Computed values

* NbTiSe4 (niobium titanium selenide) (space group Cmmm, no. 65): OFR2 mean atomic volume 23 Å³/atom
* NbMo3Se5Te3 (space group P3m1, no. 156): r²SCAN+D3(BJ) mean atomic volume 23 Å³/atom
* CH4N2Se (space group Pmc21, no. 26): r²SCAN+D3(BJ) mean atomic volume 12 Å³/atom
* TiMo3 (space group R-3m), -3% biaxial strain in the (11-20) plane: GGA-PBEsol mean atomic volume 15 Å³/atom
* intermetallic ScPd5Al4 (space group P4/mmm, no. 123): HSE03 mean atomic volume 15 Å³/atom
* intermetallic PtZn2Ag2 (space group Cm, no. 8): r²SCAN mean atomic volume 15 Å³/atom
* Sc3IrO6 (scandium iridium oxide) (space group R-3, no. 148): r²SCAN mean atomic volume 12 Å³/atom
* ZnTe (space group P63/mmc): PET-OMAD-S (machine-learned potential) mean atomic volume 28 Å³/atom [expt.: ZnTe (F-43m): volume = 28.22 Å³/atom (diffraction)]
* In2Te3 (space group Cmc21), -0.5% biaxial strain in the (001) plane: r²SCAN+D3(BJ) mean atomic volume 34 Å³/atom [expt.: unstrained In2Te3 (F-43m): volume = 35.18 Å³/atom (diffraction)]
* GeOTe (space group P21/m, no. 11): rev-vdW-DF2 mean atomic volume 22 Å³/atom
* ordered LuTe0.5S0.5 (space group P63/mmc, no. 194): GGA-PBEsol mean atomic volume 22 Å³/atom
* NaCa3Ta4N8 (sodium calcium tantalum nitride) (space group R-3m, no. 166), +0.75% uniaxial strain along [11-20]: PET-OMat-S (machine-learned potential) mean atomic volume 12 Å³/atom
* La3CoInS7 (lanthanum cobalt indium sulfide) (space group P63, no. 173), spins alternating (0001) planes: GGA-PBEsol mean atomic volume 22 Å³/atom [expt.: La3CoInS7 (P63): volume = 23.24 Å³/atom (173 K, diffraction)]
* C6H8O5 (space group P2/c), at 4 GPa: rVV10 mean atomic volume 7 Å³/atom [expt.: C6H8O5 (P2/c) at ambient pressure: volume = 8.54 Å³/atom (203 K, diffraction)]
* Mg3Al3Si2TaO14 (space group P321): GGA-PBEsol mean atomic volume 11 Å³/atom
* In4NP3 (space group P3m1): TM mean atomic volume 23 Å³/atom
* Ni2CuSn (space group Fm-3m), +1.5% uniaxial strain along [001]: r²SCAN mean atomic volume 13 Å³/atom [expt.: unstrained Ni2CuSn (Fm-3m): volume = 13.05 Å³/atom (diffraction)]
* intermetallic RhIn2 (space group Fddd, no. 70): PET-MAD-S 1.6 (machine-learned potential) mean atomic volume 20 Å³/atom
* Mg3YLu2Rh2Au (space group Amm2): PET-OMat-S (machine-learned potential) mean atomic volume 21 Å³/atom
* RuBi2O6 (ruthenium bismuth oxide) (space group C2/m, no. 12), +1.6% biaxial strain in the (100) plane: GGA-PBEsol mean atomic volume 13 Å³/atom
* TaNb2MoS8 (space group P-6m2): r²SCAN+D3(BJ) mean atomic volume 19 Å³/atom
* La4In5O13 (space group Pbam): r²SCAN+D4 mean atomic volume 14 Å³/atom
* Pd3Bi2Se2 (space group C2/m): GGA-PBEsol mean atomic volume 21 Å³/atom
* NbOBrI2 (space group C2/m): rev-vdW-DF2 mean atomic volume 29 Å³/atom